Calculated properties

## monoclinic MnAs2S4 in C2/m, #12
DFT-HSE06 results
theoretical least direct gap: 1.73 eV
theoretical band gap with spin-orbit coupling: 1.58 eV

## Ag2MgGeS4 in P-42m
DFT-HSE06 results
theoretical least direct gap: 1.81 eV

## triclinic sodium orthoplumbate in P-1, #2
DFT-HSE06 results
theoretical least direct gap: 2.82 eV
theoretical band gap with spin-orbit coupling: 2.82 eV

## alpha-SnS in Pnma
optB88-vdW results
theoretical least direct gap: 1.11 eV
experimental value: smallest direct gap = 1.39 eV (alpha-SnS, orthorhombic Pnma, single crystal, 27 K, spectroscopic ellipsometry)

## monoclinic Cs2HfCl4F2 in C2/m, #12
DFT-HSE06 results
theoretical least direct gap: 5.71 eV

## hexagonal HgP2 in P63/mmc, #194
r2SCANh results
theoretical least direct gap: 0.86 eV
theoretical band gap with spin-orbit coupling: 0.64 eV
density: 6.14 g/cm³
energy above competing phases: 53 meV/atom

## Gd2Mo2O7 in I41/a
r2SCAN+U results
theoretical least direct gap: 1.21 eV

## cubic pyrochlore scandium pyrogermanate
r2SCAN0 results
theoretical least direct gap: 6.90 eV
theoretical band gap with spin-orbit coupling: 6.78 eV
density: 5.31 g/cm³
energy above competing phases: -5 meV/atom

## orthorhombic Hg2BeTe3 in Cmc21, #36
DFT-HSE06 results
theoretical least direct gap: 1.22 eV
theoretical band gap with spin-orbit coupling: 0.93 eV

## stannite-type Cu2CdSiTe4
HSEsol results
theoretical least direct gap: 1.34 eV
density: 5.93 g/cm³
energy above competing phases: -13 meV/atom
experimental value: density = 5.8811 g/cm³ (tetragonal, calculated from X-ray cell)

## Pb2TeSe in R-3m
DFT-HSE06 results
theoretical least direct gap: 1.00 eV
experimental value: PbSe0.5Te0.5 (alloy, Fm-3m): band gap = 0.3 eV (300 K, optical gap)

## hexagonal GeSb4Te7 in P-3m1
DFT-HSE06 results
theoretical least direct gap: 0.38 eV

## GeBr2F2 in C2/c
DFT-HSE06 results
theoretical least direct gap: 4.86 eV

## rhombohedral CsErTe2 in R-3m, #166
DFT-HSE06 results
remark: 4f levels left out
theoretical least direct gap: 2.67 eV
theoretical band gap with spin-orbit coupling: 1.60 eV

## orthorhombic PbIn2O5 in Cmcm, #63
DFT-HSE06 results
theoretical least direct gap: 1.74 eV

## trigonal Ra5Ta4O15 in P-3m1, #164
DFT-HSE06 results
theoretical least direct gap: 4.72 eV
theoretical band gap with spin-orbit coupling: 4.51 eV
density: 9.64 g/cm³
energy above competing phases: -16 meV/atom

## tetragonal CuAl3Sb2Te2 in P-4m2, #115
DFT-r2SCAN results
theoretical least direct gap: 1.23 eV

## orthorhombic Ca5Sn2As6 in Pbam, #55
DFT-HSE06 results
theoretical least direct gap: 0.93 eV
density: 4.37 g/cm³
energy above competing phases: -14 meV/atom

## tetragonal ZnBeTe2 in I-42d, #122
r2SCANh results
theoretical least direct gap: 2.96 eV
theoretical band gap with spin-orbit coupling: 2.58 eV
density: 5.39 g/cm³
energy above competing phases: 8 meV/atom

## Ba3Al2N4 in Pnna
DFT-HSE06 results
theoretical least direct gap: 2.74 eV
theoretical band gap with spin-orbit coupling: 2.63 eV
density: 5.48 g/cm³
energy above competing phases: -28 meV/atom
experimental value: density = 5.457 g/cm³ (orthorhombic, single crystal, calculated from lattice parameters)

## rhombohedral Cs2LiGa3F12 in R-3m, #166
r2SCAN0 results
theoretical least direct gap: 9.71 eV
density: 4.50 g/cm³
energy above competing phases: -22 meV/atom

## monoclinic Zn2Si2AsP3 in C2, #5
HSEsol results
theoretical least direct gap: 1.78 eV
theoretical band gap with spin-orbit coupling: 1.76 eV
density: 3.83 g/cm³
energy above competing phases: 4 meV/atom

## chalcopyrite silver aluminum telluride
HSE06+D3 results
theoretical least direct gap: 2.31 eV
theoretical band gap with spin-orbit coupling: 2.11 eV
density: 5.54 g/cm³
energy above competing phases: -28 meV/atom
experimental value: band gap = 2.27 eV (chalcopyrite, direct)

## orthorhombic MnIn2F6 in Imma, #74
HSE06+D3 results
theoretical least direct gap: 3.59 eV
theoretical band gap with spin-orbit coupling: 3.54 eV
density: 4.06 g/cm³
energy above competing phases: 39 meV/atom